r²SCAN run on Ga2TeSe, 2D form (remark: doubtful) finished: ionization potential = 5.76 eV
SevenNet-l3i5 (machine-learned potential) run on BaSrTbTaO6 in F-43m finished: lowest optical phonon at the zone centre (negative if imaginary) = -145.9 cm⁻¹
GFN1-xTB (tight binding) run on GeSi2N4 in P21/m, +1% biaxial strain parallel to (001) finished: volume = 12.0 Å³ per atom
SevenNet-l3i5 (machine-learned potential) run on VMnSr2O6 in P4/mmm finished: elastic constant C44 = 75.28 GPa
PET-MAD-S 1.6 (machine-learned potential) run on niobium phosphide in I41md, biaxially strained by -3% in the (001) plane, cell otherwise fixed (remark: without LO-TO splitting) finished: highest zone-center phonon frequency = 409 cm⁻¹ [experimental value: unstrained NbP (non-centrosymmetric body-centred tetragonal (NbAs type), I41md): highest zone-centre phonon 389.2 cm⁻¹ (single crystal, 300 K, polarized micro-Raman)]
HSE06@PBE run on NaKH4N2 in Pm, under 3 GPa finished: calculated band gap = 3.80 eV
rev-vdW-DF2 run on SnGa2CdO6 in P-3m1 finished: volume = 12.4 Å³ per atom
GGA-PBE run on Zr2CeCaO7 in Imma finished: lattice constant a = 7.451 Å, lattice constant b = 7.600 Å, lattice constant c = 10.64 Å, density = 5.234 g/cm³, mean distance to the nearest neighbour = 2.142 Å, shortest distance from Ce to its first shell of neighbours = 2.234 Å
GGA-PBEsol run on fluorite-type Sn2Pt finished: volume = 23.3 Å³ per atom [experimental value: volume 22.19 Å³/atom (diffraction)]
PBE+D3(BJ) run on CuAsBr4 in C2/m finished: lattice constant a = 12.44 Å, lattice constant b = 3.763 Å, lattice constant c = 6.719 Å, density = 4.879 g/cm³, mean distance to the nearest neighbour = 2.637 Å, β of the conventional cell = 97.37 °
PET-MAD-S 1.6 (machine-learned potential) run on Al2InAsP2 in Cm (remark: without LO-TO splitting) finished: highest zone-center phonon frequency = 430 cm⁻¹
r²SCAN run on Mo2W2BP in P21, [100] axis strained uniaxially by +1% finished: lattice constant a = 5.589 Å, lattice constant b = 5.020 Å, lattice constant c = 6.284 Å, density = 11.80 g/cm³, mean distance to the nearest neighbour = 2.282 Å, shortest distance from W to its first shell of neighbours = 2.249 Å
PBE+D3(BJ) run on ZnSnAs2 in R3m finished: density of states within about 0.2 eV of the Fermi level = 0.065 states/eV per atom, energy relative to the P3m1 structure = -15.90 meV/atom
PW91 run on Cd2RbCsF6 in Fm-3m, [111] axis strained uniaxially by +1% (remark: doubtful) finished: hole mass (harmonic mean over directions) = 1.019 m_e
r2SCAN+rVV10 run on Al3B4N7 in Cm, under 8 GPa finished: mean electron effective mass = 0.55 electron masses
DFT-LDA run on Sn2OF2 in C2/m, -0.5% biaxial strain in the (001) plane finished: energy relative to the unstrained cell = 0.074 meV/atom, mean in-plane stress, positive in tension = -0.293 GPa